Calculated properties

orthorhombic ordered Hf₀.₂₅Ti₀.₇₅Si₂ in C222, no. 21 by r2SCAN -> lattice constant a 4.846 Å, lattice constant b 8.618 Å, lattice constant c 8.337 Å
TaNbC2 in P-6m2, Sb substituting for Nb, 1 in 9 by LDA -> lattice constant a 3.022 Å, lattice constant c 5.701 Å, mean distance from the doped site to its 6 nearest neighbours 2.424 Å, change in volume per atom 1.276 %
fluorite-type PtGa2 in Fm-3m, Pb substituting for Pt, 1 in 8 by r2SCAN -> lattice constant a 6.028 Å, mean distance from the doped site to its 8 nearest neighbours 2.897 Å, change in volume per atom 4.849 %
zinc-blende ZnSe, Au on the Zn site (Au_Zn), site fraction 1/16 by PBE -> lattice constant a 5.752 Å, mean distance from the doped site to its 4 nearest neighbours 2.583 Å, change in volume per atom 0.683 %
Ga5P2As3 in Cm by r2SCAN -> lattice constant a 6.830 Å, lattice constant b 19.74 Å, lattice constant c 3.946 Å
hexagonal Al1 C3 Ta4 in P6₃/mmc, no. 194, Hg on the Al site (Hg_Al), 12.5% Hg substitution by r2SCAN -> lattice constant a 3.126 Å, lattice constant c 24.27 Å, mean distance from the doped site to its 12 nearest neighbours 3.027 Å, change in volume per atom 0.557 %
rhombohedral C2 Ta1 Zr1 in R3̄m, no. 166 by PBEsol -> lattice constant a 3.208 Å, lattice constant c 15.80 Å, density 10.47 g/cm³, mean distance to the nearest neighbour 2.254 Å, shortest distance between two atoms 2.234 Å
orthorhombic As2 Ga2 Sc1 Ta1 in F222, no. 22 by PBEsol -> lattice constant a 5.083 Å, lattice constant b 8.759 Å, lattice constant c 8.968 Å, density 8.570 g/cm³, mean distance to the nearest neighbour 2.671 Å, mean distance from Sc to its 10 nearest neighbours 2.828 Å
monoclinic As2 K2 Ni1 in C2/c, no. 15, Cu on the Ni site (Cu_Ni), site fraction 1/6 by PBE -> lattice constant a 6.629 Å, lattice constant b 14.28 Å, lattice constant c 5.749 Å, mean distance from the doped site to its 4 nearest neighbours 2.488 Å, change in volume per atom 0.434 %
WC-type MoP, Sb on the P site (Sb_P), +2% biaxial strain in the (0001) plane, 1/18 doping by PBE -> lattice constant a 3.308 Å, lattice constant c 3.188 Å, mean distance from the doped site to its 6 nearest neighbours 2.627 Å, change in volume per atom 1.043 %
monoclinic Al2 Ga2 Ge1 O8 in C2/m, no. 12, Pb on the Ga site (Pb_Ga), site fraction 1/4 by PBE -> lattice constant a 12.65 Å, lattice constant b 3.066 Å, lattice constant c 9.567 Å, mean distance from the doped site to its 6 nearest neighbours 2.291 Å, change in volume per atom 6.842 %
Bi4SSeTe4 in C2/m by PBE+D3(BJ) -> lattice constant a 19.90 Å, lattice constant b 4.272 Å, lattice constant c 7.398 Å, density 7.758 g/cm³, mean distance to the nearest neighbour 3.031 Å, β of the conventional cell 97.13 °
tetragonal Cs1 Fe1 Mo1 P2 in I4̄m2, no. 119 by PBE -> lattice constant a 3.930 Å, lattice constant c 15.01 Å, density 4.968 g/cm³, mean distance to the nearest neighbour 2.634 Å, shortest distance between two atoms 2.369 Å
ReSTe in R3m by PBE+D3(BJ) -> lattice constant a 3.237 Å, lattice constant c 19.67 Å, density 9.651 g/cm³, mean distance to the nearest neighbour 2.500 Å, mean spacing of the layers 6.557 Å
YLuSe2F2 in R-3m, Zr substituting for Lu, 1 in 4 by PBE -> lattice constant a 4.003 Å, lattice constant c 26.79 Å, mean distance from the doped site to its 6 nearest neighbours 2.743 Å, change in volume per atom -1.563 %
HfGeO4 in F-43m by PBE -> lattice constant a 8.510 Å, density 3.396 g/cm³
monoclinic Cu5 Ni2 in C2/m, no. 12 by PBE -> lattice constant a 8.008 Å, lattice constant b 3.609 Å, lattice constant c 5.704 Å, density 8.859 g/cm³, mean distance to the nearest neighbour 2.519 Å, β of the conventional cell 98.33 °
orthorhombic Cr1 O4 Ti1 in Cmmm, no. 65, Mn on the Cr site (Mn_Cr), site fraction 1/4 by PBE -> lattice constant a 6.431 Å, lattice constant b 6.473 Å, lattice constant c 2.936 Å, mean distance from the doped site to its 6 nearest neighbours 1.916 Å, change in volume per atom -0.392 %
monoclinic Ge1 N4 Si2 in P2₁/m, no. 11, C on the N site (C_N) (site 3 of 4), site fraction 1/16 by PBEsol -> lattice constant a 7.792 Å, lattice constant b 2.995 Å, lattice constant c 7.799 Å, mean distance from the doped site to its 3 nearest neighbours 1.846 Å, change in volume per atom 1.217 %
trigonal S2 Se1 Te3 Zn6 in P31m, no. 157 by PBEsol -> lattice constant a 7.048 Å, lattice constant c 6.686 Å
rhombohedral ordered In₀.₅Al₁.₅O₃ in R3, no. 146, Si on the Al site (Si_Al) (site 1 of 3), site fraction 1/12 by PBE -> lattice constant a 5.009 Å, lattice constant c 13.49 Å, mean distance from the doped site to its 6 nearest neighbours 1.830 Å, change in volume per atom 0.404 %
monoclinic Mg1 O3 Zn2 in Cm, no. 8 by PBEsol -> lattice constant a 11.77 Å, lattice constant b 3.261 Å, lattice constant c 7.653 Å, density 4.740 g/cm³, mean distance to the nearest neighbour 1.968 Å, β of the conventional cell 104.4 °
Bi2 Te3, 2D slab by r2SCAN -> lattice constant a 4.405 Å, height between the outermost atoms 7.538 Å
tetragonal Br1 Cl1 Ti1 in P4/nmm, no. 129 by PBE -> lattice constant a 4.580 Å, lattice constant c 6.457 Å, density 4.002 g/cm³, mean distance to the nearest neighbour 2.791 Å, shortest distance between two atoms 2.767 Å
monoclinic ordered Mg₀.₅Zn₀.₅O in Cm, no. 8 by PBE -> lattice constant a 21.65 Å, lattice constant b 3.302 Å, lattice constant c 5.695 Å, β of the conventional cell 105.1 °
β-GaSe in P6₃/mmc, no. 194, In on the Ga site (In_Ga), site fraction 1/16 by PBE+D3(BJ) -> lattice constant a 3.786 Å, lattice constant c 16.10 Å, mean distance from the doped site to its 4 nearest neighbours 2.611 Å, change in volume per atom 1.214 %
Ge2STe in Cm, Cl substituting for S, under -2% of biaxial strain in the (100) plane ({0001} on the underlying hexagonal axes), 1 in 9 by PBEsol -> lattice constant a 7.340 Å, lattice constant b 3.902 Å, lattice constant c 6.664 Å, mean distance from the doped site to its 3 nearest neighbours 2.810 Å, change in volume per atom 1.232 %
orthorhombic Ge3 Hf1 O8 in Cmmm, no. 65, N on the O site (N_O) (site 1 of 3), 12.5% N substitution by r2SCAN -> lattice constant a 6.364 Å, lattice constant b 6.493 Å, lattice constant c 5.979 Å, mean distance from the doped site to its 3 nearest neighbours 1.970 Å, change in volume per atom 1.689 %
monoclinic ordered Cd₀.₂Zn₀.₈S in Cm, no. 8 by PBEsol -> lattice constant a 6.655 Å, lattice constant b 3.843 Å, lattice constant c 16.01 Å
AlTaO4 in Pbcn by PBEsol -> lattice constant a 4.474 Å, lattice constant b 11.30 Å, lattice constant c 4.767 Å, density 7.495 g/cm³, mean distance to the nearest neighbour 1.891 Å, shortest distance between two atoms 1.878 Å; vs observed: a = 4.473, b = 11.308, c = 4.775 Å (diffraction, on the paper's own axes), density 7.47 g/cm³ (alumotantite)
hexagonal Nb1 S4 Se4 Ti1 W2 in P6̄m2, no. 187, Sb on the Se site (Sb_Se) (site 1 of 2), 25% Sb substitution by PBE+D3(BJ) -> lattice constant a 3.268 Å, lattice constant c 24.95 Å, mean distance from the doped site to its 3 nearest neighbours 2.905 Å, change in volume per atom 0.552 %
orthorhombic Cu1 Mg6 Sb1 in Amm2, no. 38, Cd on the Mg site (Cd_Mg) (next to 2 Cu and 10 Mg), 4.17% Cd substitution by r2SCAN -> lattice constant a 4.924 Å, lattice constant b 6.171 Å, lattice constant c 11.11 Å, mean distance from the doped site to its 12 nearest neighbours 3.100 Å, change in volume per atom -0.780 %